Calculated properties

| Compound | Symmetry | System | Functional | Remark | Result | experiment |
|---|---|---|---|---|---|---|
| Nb2Pt3 | I4/mmm | - | r2SCAN | - | average volume per atom 16.0 Å3/atom | - |
| F6MgZn2 | No. 162 | - | r2SCAN | - | average volume per atom 11.1 Å3/atom | - |
| Ag2CdGeS4 | No. 82 | (001)-plane biaxial strain: +2.25%, cell clamped out of plane | PBEsol | - | strain energy 9.192 meV atom⁻¹; average in-plane stress (tensile positive) 2.780 GPa | - |
| Al2Ta3 | No. 127 | - | PBEsol | - | lowest optical phonon frequency at Γ (imaginary shown as negative) 81.04 cm⁻¹; ab-plane electron-phonon resistivity at 300 K 28.30 μΩ cm; e-ph resistivity at 300 K (I ∥ c) 9.785 μΩ cm; EPC constant λ 0.190; electron mean free path at 300 K 11.75 nm | - |
| Ga4PSb3 | P3m1 | - | PBEsol | without LO-TO splitting | highest Γ-point phonon frequency 335 cm⁻¹ | - |
| In2LuN5Sc2 | No. 44 | - | r2SCAN | - | directionally averaged hole effective mass (harmonic mean) 0.475 mₑ | - |
| GaNSrZn | No. 129 | - | HSE06 | doubtful | DOS near EF (about ±0.2 eV) 0.212 states/eV per atom | - |
| OTe3Zn4 | No. 215 | - | r2SCAN | - | lowest optical phonon frequency at Γ (imaginary shown as negative) 64.45 cm⁻¹ | - |
| ordered CsCl0.25Br0.75 | No. 221 | - | PBEsol | - | lowest optical phonon frequency at Γ (imaginary shown as negative) 24.80 cm⁻¹; relative permittivity εr (electronic contribution, averaged over directions) 2.613; directionally averaged long-wavelength refractive index 1.617; ne − no 0.000 | - |
| MoNbW2 | No. 123 | - | HSE06 | - | average volume per atom 16.1 Å3/atom | - |
| Mg2C3 | Pnnm | -1.2% biaxial strain in the (001) plane | vdW-DF | - | theoretical bandgap 1.83 eV | - |
| AsIn4NSb2 | No. 6 | - | SevenNet-l3i5 (machine-learned potential) | - | GH 16.46 GPa; aggregate Young's modulus Y (VRH) 43.68 GPa; maximum phonon frequency at Γ (simulation cell) 340.5 cm⁻¹; ΔE_mix vs. Pmm2 In4NSb3 and Pmm2 In4NAs3 0.418 meV atom⁻¹; VRH Poisson's ratio 0.327; longitudinal wave velocity of the polycrystalline aggregate 3.340 km s⁻¹ | - |
| MoTe2 | P-6m2 | +3% biaxial strain in the (0001) plane | r2SCAN+rVV10 | - | average volume per atom 29.8 Å3/atom | unstrained MoTe2 (P63/mmc): volume 24.96 Å³/atom (diffraction) |
| CdCs2Mg3P4Rb2 | No. 42 | - | r2SCAN | - | static dielectric constant ε0 11.1 | - |
| Al3Ni2 | No. 71 | - | r2SCAN+rVV10 | - | average volume per atom 12.9 Å3/atom | - |
| monoclinic nickel tungsten oxide | - | biaxially strained by +3% in the (100) plane | PBEsol+SOC | not the ground state | maximum local spin moment 1.551 Bohr magnetons; magnitude of the largest atomic orbital magnetic moment 0.167 Bohr magnetons | unstrained NiWO4 (P2/c): ordered moment 2.25 μB (single crystal, for Ni, single-crystal neutron diffraction) |
| tantalum(II) oxide (TaO) | No. 166 | - | PBEsol | - | lowest optical phonon frequency at Γ (imaginary shown as negative) 169.6 cm⁻¹ | - |
| baria (BaO) | No. 216 | - | r2SCANh | - | theoretical minimum direct band gap 4.609 eV | BaO (NaCl type, Fm-3m): smallest direct gap 3.98 eV (single crystal, 2 K, direct gap at X point) |
| CuAl2-type NiTa2 | No. 140 | biaxially strained by -3% in the (001) plane | HSE06 | - | DOS near EF (about ±0.2 eV) 0.761 states/eV per atom; strain energy 45.22 meV atom⁻¹; average in-plane stress (tensile positive) -16.11 GPa | - |
| Hg7Se6Te | No. 160 | at 1 GPa | SevenNet-0+D3(BJ) (machine-learned potential) | - | average volume per atom 29.7 Å3/atom | - |
| AlCuTe4Zn2 | No. 121 | - | PBEsol | - | theoretical minimum direct band gap 1.142 eV | - |
| AlBN2 | No. 160 | +1.6% strain along the [0001] axis, no transverse cell relaxation | r2SCAN | - | strain energy 4.298 meV atom⁻¹; tension-positive uniaxial stress 10.85 GPa | - |
| STe2Zn3 | No. 21 | - | PBEsol | - | directionally averaged hole effective mass (harmonic mean) 0.332 mₑ; GH 31.39 GPa; aggregate Young's modulus Y (VRH) 80.88 GPa; VRH Poisson's ratio 0.288; longitudinal wave velocity of the polycrystalline aggregate 4.202 km s⁻¹ | - |
| FeMn2Nb3 | No. 123 | - | MACE-MPA-0 (machine-learned potential) | - | heat of formation -0.12 eV per atom | - |